First-principles data

Crystal & Symmetry & Case & Theory & Remark & Computed E_g [eV] & experimental value \\
\hline
orthorhombic Ga3Pt2PdZr3Li3 & Imm2 & - & PBEsol & - & 1.19 & - \\
BaTiF6 & R-3m & +2.4% uniaxial strain along [11-20] & evGW@r2SCAN & - & 10.83 & - \\
trigonal AlInSc2N4 & P3m1 & - & r2SCAN & - & 2.11 & - \\
cubic ReV3 & Fm-3m & - & M11-L & - & 0.00 & ReV3 (A15, Pm-3n): band gap = 0 eV (a metal, no gap) \\
orthorhombic Mg5CaGe2O2 & Imm2 & - & SG4 & - & 0.00 & - \\
monoclinic BiYSr2O6 & C2/m & - & DD-PBE0+SOC & - & 4.42 & - \\
GeS2 & I41/amd & - & HSE06 & - & 1.61 & GeS2 (amorphous, glass): optical gap = 3.2 eV (approximate) \\
CdZn3Te4 & P-4m2 & +1.6% biaxial strain in the (001) plane & PBEsol+U & - & 1.16 & - \\
hexagonal TiSe (titanium monoselenide) & P6_3/mmc & under uniaxial strain of +0.5% in the [0001] direction & HSE06 & - & 0.00 & - \\
cubic lithium antimonide & - & +3% equibiaxial strain in (001) & LDA+SOC & - & 0.31 & unstrained Li3Sb (β, Fm-3m): band gap = 1.25 eV \\
In3Al2N3P2 & Cm & - & HSE06 & - & 0.45 & - \\
trigonal Cu2GeS3 (copper germanium sulfide) & P31m & cell parameters taken from Cu2GeSe3 & HSE06 & - & 0.00 & unstrained Cu2GeS3 (Cc): band gap = 1.59 eV (exciton photoluminescence) \\
orthorhombic GaLi2 & Cmcm & uniaxial [010] strain of +2%, laterally clamped & HSE06 & - & 0.00 & - \\
orthorhombic Ca8SeSTe6 & Pmm2 & - & PBEsol & - & 1.92 & - \\
orthorhombic Nb2AlC2 & Immm & - & HSEsol+SOC & - & 0.00 & - \\
monoclinic Ru5Ge & P2/m & under uniaxial strain of +1% in the [010] direction & HISS & - & 0.00 & - \\
trigonal K4SeSO6 & P3m1 & - & GW (G0W0 from HSE06) & - & 7.73 & - \\
hexagonal SnAgMg & P6_3/mmc & - & HSE06 & doubtful: it relaxed to a cell whose proportions differ from the given one's by over 8% & 0.00 & - \\
orthorhombic AlAuInCa & Cmc2_1 & - & HSEsol & - & 0.00 & - \\
tetragonal magnesium fluoride & - & - & GLLB-SC & - & 12.68 & band gap = 12.0 eV \\
rhombohedral Se & R-3 & at 4 GPa & HSE06+D3 & - & 1.86 & Se (rhombohedral (Se6 rings), R-3) at ambient pressure: band gap = 1.9 eV \\
FeIr4 & R-3m & - & HSE03 & - & 0.00 & - \\
tetragonal YMg2Si2 & P4/mmm & -1.6% equibiaxial strain in (001) & HSEsol & - & 0.00 & - \\
cubic HgSrKAs & F-43m & cell parameters taken from KSrHgSb & DD-PBE0 & - & 1.00 & - \\
tetragonal GaCd2CuSe4 & I-42m & - & HISS+SOC & - & 1.76 & - \\
tetragonal SnMnLi2Se4 & I-4 & +1.5% equibiaxial strain in (001) & HSE06 & - & 2.57 & unstrained SnMnLi2Se4 (orthorhombic): band gap = 2.03 eV \\
orthorhombic AgNa2Cl3 & Immm & +2% biaxial (001) strain at constant perpendicular cell length & PBEsol & - & 2.32 & - \\
In4AsSb3 & I-42m & - & CAM-B3LYP+SOC & - & 2.00 & - \\
cubic CuHg3 & Pm-3m & - & r2SCAN & - & 0.00 & - \\
tetragonal Ca5Se4Te & I4/m & - & LDA & - & 1.84 & - \\
cubic AlLiK2H6 & Fm-3m & at a pressure of 3 GPa & HSE06 & - & 3.77 & - \\
cubic Hg3Se2Cl2 & I2_13 & - & HISS+SOC & - & 3.35 & band gap = 3.2 eV (diffuse reflectance) \\